DFT results

Crystal, Symmetry, Case, Functional, Remark, Result, lab value
monoclinic ordered Hf₀.₅Ti₀.₅Si, P2₁/m, "(010)-oriented surface, thickness t = 5.6 Å", DFT (PBE), -, mean density of states in a window of roughly ±0.2 eV centred on EF 0.509 states/eV per atom, -
rock-salt LaTe, Fm-3m, "(110) surface, 9.0 Å film", DFT (r2SCAN), doubtful, mean density of states in a window of roughly ±0.2 eV centred on EF 0.759 states/eV per atom, -
cubic cerium monotelluride (CeTe), Fm3̄m, -, RPBE, -, mean density of states in a window of roughly ±0.2 eV centred on EF 3.934 states/eV per atom; spin polarization near EF 77.16 %; largest local magnetic moment (spin contribution) 0.790 μ_B, ordered moment 0.3 μB (for Ce)
orthorhombic CoFeB₂, Pmn2₁, -, DFT (PBE), -, mean density of states in a window of roughly ±0.2 eV centred on EF 0.583 states/eV per atom; spin polarization near EF -66.24 %; largest local magnetic moment (spin contribution) 1.263 μ_B, -
hexagonal Ni₃Cr, P6̄m2, -, DFT (PBEsol), -, mean density of states in a window of roughly ±0.2 eV centred on EF 1.496 states/eV per atom; mean magnitude of the group velocity on the Fermi surface 2.242 10⁵ m/s; spin polarization near EF -13.75 %; largest local magnetic moment (spin contribution) 0.293 μ_B, -
Ag₂Y₃, -, "(100)-oriented film, ≈8 Å thick, Ag → Au substitution at the outermost Ag sites", DFT (PBEsol), -, mean density of states in a window of roughly ±0.2 eV centred on EF 1.330 states/eV per atom, -
TiSi2, -, "(001) film, about 9 Å thick", SCAN, -, mean density of states in a window of roughly ±0.2 eV centred on EF 0.717 states/eV per atom, -
orthorhombic ordered WSi₁.₅Ge₀.₅, Amm2, "(010)-oriented surface, thickness t = 4.6 Å", DFT (PBEsol), doubtful, mean density of states in a window of roughly ±0.2 eV centred on EF 0.847 states/eV per atom, -
RuHf, -, "(110)-oriented film, around 11 Å in thickness", PBEsol+SOC, -, mean density of states in a window of roughly ±0.2 eV centred on EF 0.594 states/eV per atom, -
CrB-type nickel monoboride, -, -, DFT (PBEsol), -, mean density of states in a window of roughly ±0.2 eV centred on EF 0.285 states/eV per atom; mean magnitude of the group velocity on the Fermi surface 4.568 10⁵ m/s, -
Ag, Fm-3m, "(001) surface, 10.4 Å film", DFT (LDA), -, mean density of states in a window of roughly ±0.2 eV centred on EF 0.263 states/eV per atom, -
theta-CuAl₂, I4/mcm, "(101)-oriented surface, thickness t = 9.5 Å", WC, -, mean density of states in a window of roughly ±0.2 eV centred on EF 0.397 states/eV per atom, -